Compound & Symmetry & Case & Theory & Remark & Maximum zone-center phonon frequency (no LO-TO splitting) [cm⁻¹] & expt. \\
\hline
Sr2CdO3 & Immm & - & DFT-PBEsol & without LO-TO splitting & 397 & - \\
wolframite-type ScNbO4 & P2/c & - & r2SCAN+D3(BJ) & without LO-TO splitting & 827 & - \\
nickel orthosilicate spinel & - & (111) biaxial strain, ε = -1.5% & DFT-r2SCAN & without LO-TO splitting & 853 & unstrained Ni2SiO4 (Fd-3m): highest zone-centre phonon = 848 cm⁻¹ (Raman) \\
SrMgNI & P-6m2 & - & DFT-r2SCAN & without LO-TO splitting & 478 & - \\
PtAg3 & Pm-3m & (111) biaxial strain, ε = +2% & DFT (LDA) & without LO-TO splitting & 191 & - \\
MgHfPtZn & F-43m & - & SevenNet-l3i5 (machine-learned potential) & without LO-TO splitting & 273 & - \\
HgZnSeTe & R3m & - & vdW-DF-C09 & without LO-TO splitting & 177 & - \\
CaYCuAg & F-43m & - & MACE-MPA-0 (machine-learned potential) & without LO-TO splitting & 174 & - \\